At the HSEsol level, perovskite GdScO3 shows a total magnetic moment per atom of 1.40 μB/atom.
According to DFT-LDA, Ca6SnGeO2 (P4/mmm) has a volume of 20.6 A^3/atom.
According to DFT-LDA, Cs2MgH2F2 (I4/mmm) (-3% [001] uniaxial strain) has a calculated direct band gap of 3.673 eV.
At the DFT (PBEsol) level, Pb2SSe (R-3m) shows a min. optical phonon freq. at Γ (imag. as negative) of 54.62 1/cm.
At the HSE06 hybrid DFT level, the scandium bismuth aluminum oxide ScBi2AlO6 (R3) (+2% (0001) biaxial strain) shows a calculated band-gap energy of 4.21 eV.
At the MACE-MPA-0 (machine-learned potential) level, the Ta-Ru-Pt-Co compound Ta2Ru2PtCo3 (C2/m) (remark: without LO-TO splitting) shows a top zone-centre optical mode of 239 1/cm.
At the PET-OMAD-S (machine-learned potential) level, Nb2Si4C3Ge3 (P3m1) shows an E_f of 0.18 eV/atom.
At the PBEsol0 level, Ba2NdNbO6 (C2/m) shows a largest atomic spin magnetic moment of 2.838 Bohr magnetons.
According to r2SCAN meta-GGA, the Al-Zn compound AlZn (P-6m2) (remark: doubtful: it includes the strain energy of another functional's geometry) has an E_f of 0.08 eV/atom.
At the PW91 level, the gallium scandium oxide Ga3ScO6 (R3) shows a hole effective mass (harmonic mean over directions) of 1.989 m0.
According to EAM (force field), AlCu (P-6m2) (+1.6% biaxial strain in the (0001) plane) (remark: doubtful: it relaxed to a cell whose proportions differ from the given one's by over 8%; without LO-TO splitting) has a top zone-centre optical mode of 291 1/cm.
At the optB88-vdW level, Au (Fm-3m) shows an elastic stiffness coefficient c44 of 24.69 GPa. In the lab, it shows a C44 of 42 GPa (fcc, 298 K).
According to PBEsol+D3(BJ), GaP (P63mc) (on the lattice of GaAs) (remark: without LO-TO splitting) has a top zone-centre optical mode of 324 1/cm. Measurements on unstrained GaP (zincblende, F-43m) find a highest zone-centre phonon of 365 cm⁻¹ (quoted experimental phonon frequency).
According to SevenNet-0 (machine-learned potential), ScPb2TaO6 (Pmm2) has a volume of 14.2 A^3/atom.
At the DFT (PBE) level, the Fe-Pt-Ni compound FePtNi2 (P2/m) shows a total magnetic moment per atom of 1.10 μB/atom.
At the PW91+SOC level, Ag2Cu3AuSn2 (Pm) (+1% biaxial strain in the (001) plane) shows a DOS near E_F (about ±0.2 eV) of 0.272 states/eV per atom.
According to r2SCAN meta-GGA, ThSn3 (Pm-3m) (on the lattice of ThRh3) has a longitudinal wave velocity of the polycrystalline aggregate of 6.575 km/s, a speed of sound (shear waves, polycrystal) of 3.406 km/s and a Debye characteristic temperature from elastic data of 439.2 K.
According to DFT (PBEsol), ζ-Nb2O5 (ε = +2% along [010], all other strain components zero) has an electron effective mass of 1.07 m0. Measurements on unstrained Nb2O5 (phase not stated) find an electron mass of 3 m_e (density-of-states).
According to SevenNet-l3i5 (machine-learned potential), NaYZr2O6 (Pmm2) (remark: without LO-TO splitting) has a top zone-centre optical mode of 735 1/cm.
At the PBE+D3(BJ) level, the titanium tin sulfide TiSnS4 (P3m1) (-1.5% [11-20] uniaxial strain) shows an energy relative to the unstrained structure of 2.017 meV/atom and a σ (uniaxial, tension positive) of -2.011 GPa.
According to DFT (PBEsol), the titanium tungsten niobium oxide TiW2NbO8 (Pmmm) (+1% [010] uniaxial strain) has a volume of 11.1 A^3/atom.
According to r2SCAN meta-GGA, yuanjiangite (AuSn) (ε = +2% along [11-20], all other strain components zero) has a min. optical phonon freq. at Γ (imag. as negative) of 44.58 1/cm.
At the revPBE level, NaLiTaNbO6 (R3) (+3% (11-20) biaxial strain) shows an energy relative to the unstrained structure of 11.18 meV/atom and an average in-plane stress (tensile positive) of 4.391 GPa.
According to r²SCAN+rVV10, CoTaSe2Te2 (P-6m2) has a calculated band-gap energy of 0.00 eV.